| Formula | Space group | Case | Functional | Remark | Result | measured |
|---|---|---|---|---|---|---|
| AgGaSiSe$_{4}$ | I-4 | in the AgInSiSe$_{4}$ lattice | r²SCAN | - | low-frequency dielectric constant 9.7 | - |
| YScPdPt | Amm2 | - | GGA-PBEsol | - | average volume per atom 19.9 Å³/atom | - |
| RuO2 | P42/mnm | +3% biaxial strain in the (110) plane, other dimensions held | MACE-MPA-0 (machine-learned potential) | - | elastic strain energy 34.57 meV per atom; average in-plane normal stress (+ tensile, − compressive) 16.36 GPa | - |
| CdAlAsSe | R3m | - | GGA-PBEsol | - | average volume per atom 25.2 Å³/atom | - |
| SrZnPtO4 | P2/m | - | HSE | - | CBM effective mass 1.05 m0 | - |
| zinc telluride (ZnTe) | P6$_{4}$22 | +2.25% uniaxial deformation along [0001] | Stillinger-Weber (force field) | doubtful: it relaxed to a cell whose proportions differ from the given one's by over 8% | elastic strain energy 2.552 meV per atom; axial stress under uniaxial loading (tensile positive) 1.465 GPa | - |
| ordered Mg$_{0.4}$Cd$_{0.4}$Hg$_{0.2}$Te | R3m | (0001) plane strained biaxially by -2.4% | AM05 | - | average volume per atom 33.8 Å³/atom | - |
| Sc$_{2}$PBi | P6$_{3}$/mmc | (11-20) plane strained biaxially by +0.5% | PET-OMAD-S (machine-learned potential) | - | average volume per atom 21.8 Å³/atom | - |
| BaZrN2O8 | P-3m1 | - | HSE | - | calculated band-gap energy 4.77 eV | - |
| TiNbSiC | P6$_{3}$mc | - | GGA-PBEsol | - | B$_{0}$ 199 GPa | - |
| rubidium hafnium chloride (Rb$_{2}$HfCl$_{6}$) | P-3m1 | - | r²SCAN | - | crystallographic density D$_{x}$ 3.591 g/cm3; mean NN distance 2.701 Å; lattice parameter along the a axis 7.126 Å; length of lattice vector c 5.910 Å; mean bond length between the Hf site and its 6 nearest neighbours 2.454 Å | - |
| MgScZr$_{2}$ | Pmm2 | - | DFT-LDA | - | formation energy from the elements 0.01 eV/atom | - |
| BeAg2TiO4 | I-42m | - | r2SCAN+D3(BJ) | doubtful | orientationally averaged effective hole mass (harmonic average) 2.225 m0 | - |
| Ti2Ru4AgAl3 | P4mm | - | GGA-PBEsol | - | intrinsic resistivity at 300 K 21.6 μΩ·cm | - |
| CdHgZn2Te4 | R3m | - | HSE | - | calculated band-gap energy 1.06 eV | - |
| lanthanum nitride (LaN) | I-43m | - | SevenNet-0 (machine-learned potential) | - | average volume per atom 28.0 Å³/atom | LaN (Fm-3m): volume 18.30 Å³/atom (diffraction) |